Simulation summary

DFT (LDA) predicts that ordered Ge1.5Si1.5C4 (R3m) (remark: doubtful: it includes the strain energy of another functional's geometry) has a ΔHf of 0.4 eV atom⁻¹. PBEsol+DMFT predicts that a neutral In-site vacancy in Cu2InO4 (I41/a) (simulation box of 28 atoms) has a maximum long-time d-shell magnetic moment in the paramagnetic phase of 0.114 μB and a largest instantaneous d-shell magnetic moment of 0.838 μB. DFT-HSE06 gives Au replacing Si (site 1 of 2) in beta-B3Si (1 in every 16 substituted) a calculated maximum bandgap in the neighbourhood of the Fermi energy of 1.396 eV and a calculated energy gap between occupied and unoccupied states of 0.000 eV. Experiment gives undoped B3Si (Imma) a band gap of 2.0 eV (diffuse reflectance). DFT-r2SCAN gives Cu replacing Ca in orthorhombic CaO3Ti (Pnma) (1 in every 8 substituted) a unit-cell parameter a of 5.483 Å, a b-axis length of 7.588 Å, a lattice constant c of 5.341 Å, a ⟨dNN⟩ (dopant site, 8-fold coordination) of 2.507 Å and a relative change in volume per atom of -0.274 %. r2SCAN+D3(BJ) gives a neutral N interstitial defect in Se2V (P63/mmc) (36-atom simulation cell, V-rich chemical potentials) (remark: doubtful: the cells may differ in a second way, such as a distortion that only some of them made, so their differences needn't come from the stated change) an E_form of 1.8 eV. DFT-HSE06 predicts that a neutral P-site vacancy (site 1 of 2) in NaP2S6Y (P-1) (40-atom supercell, elemental reference states) has an E_form of 3.4 eV. rVV10 predicts that an ultrathin sheet of ordered ZrSe1.5Te0.5 (C2/m) (2 ML) has a density of states N(E) averaged over approximately EF ± 0.2 eV of 0.142 states/eV per atom. r2SCAN+SOC predicts that BeCdSe2 (Pmn21) (remark: doubtful) has a directional harmonic mean hole mass ⟨1/mh*⟩⁻¹ of 0.415 m₀.